DFT results

| Crystal | Space group | System | Method | Result | lab value |
|---|---|---|---|---|---|
| cubic ZrO2 | Fm-3m | at 6 GPa | r2SCAN+rVV10 | calculated min. direct gap 4.348 eV | ZrO2 (monoclinic, P21/c) at ambient pressure: smallest direct gap = 5.3 eV (electron energy loss spectroscopy) |
| WZ InP | - | +3% uniaxial deformation along [0001] | PBEsol | directional harmonic mean hole mass ⟨1/mh*⟩⁻¹ 0.114 mₑ; energy difference ΔE with respect to the unstrained lattice 7.602 meV atom⁻¹; stress along the uniaxial loading direction (positive for tension) 3.395 GPa | InP (P63mc): hole mass = 0.81 m_e (nanostructure, along c, magneto-photoluminescence up to 29 T) |